Calculated properties

NbMo [Pm-3m, no. 221]
functional: GGA-PBE
remark: doubtful
average electron speed at the Fermi level: 8.307 10⁵ m/s

hexagonal close-packed Lu, at a pressure of 2 GPa
functional: GGA-PBEsol
remark: doubtful
average electron speed at the Fermi level: 3.207 10⁵ m/s

TiCd [P4/nmm, no. 129]
functional: r²SCAN
remark: doubtful
average electron speed at the Fermi level: 3.868 10⁵ m/s

bcc Ba
functional: GGA-PBEsol
remark: doubtful
average electron speed at the Fermi level: 3.622 10⁵ m/s

ordered Ti$_{0.5}$Zr$_{0.5}$N [P-6m2, no. 187]
functional: WC
remark: doubtful
average electron speed at the Fermi level: 4.270 10⁵ m/s

RuCu2Al [P-3m1]
functional: GGA-PBEsol
remark: doubtful
average electron speed at the Fermi level: 3.126 10⁵ m/s

D022 TaGa$_3$, under biaxial strain of +2.4% in the (001) plane, other dimensions fixed
functional: GGA-PBE
remark: doubtful
average electron speed at the Fermi level: 3.784 10⁵ m/s

CrB-type BaPb [Cmcm]
functional: r²SCAN
remark: doubtful
average electron speed at the Fermi level: 3.869 10⁵ m/s

L12 Ag$_3$In
functional: WC
average electron speed at the Fermi level: 12.22 10⁵ m/s
Hill shear modulus: 25.45 GPa
VRH-averaged elastic modulus E: 70.35 GPa
elastic stiffness constant C$_{11}$: 112.8 GPa
elastic stiffness constant C$_{12}$: 92.50 GPa
elastic stiffness constant C$_{44}$: 46.19 GPa
lab value: Ag3In (alloy, P63/mmc): Young's modulus = 82.3 GPa (303 K, nanoindentation)

B2 ZnAu
functional: RPBE
remark: doubtful
average electron speed at the Fermi level: 15.93 10⁵ m/s

L10 PdAu
functional: r²SCAN
average electron speed at the Fermi level: 5.667 10⁵ m/s

hcp Sn [P6$_3$/mmc, no. 194]
functional: r²SCAN
remark: doubtful
average electron speed at the Fermi level: 13.07 10⁵ m/s

L11 NiCu
functional: GGA-PBEsol
average electron speed at the Fermi level: 3.476 10⁵ m/s
largest atomic spin magnetic moment: 0.140 μB
direction-averaged Drude plasma frequency: 5.432 eV
Drude plasma frequency for light polarized in the basal plane: 5.797 eV
intraband plasma frequency ω$_p$ (E ∥ c): 4.618 eV
product of resistivity and electron mean free path, averaged over directions: 7.122 10⁻¹⁶ Ω m²

cubic ReO$_3$, at a pressure of 10 GPa
functional: GGA-PBE
average electron speed at the Fermi level: 9.017 10⁵ m/s

ZnAl [Fd-3m]
functional: LDA
average electron speed at the Fermi level: 13.59 10⁵ m/s

B2 PdCu, (110)-plane biaxial strain: +1.5%
functional: GGA-PBE
average electron speed at the Fermi level: 3.786 10⁵ m/s
strain-induced change in total energy: 3.847 meV atom⁻¹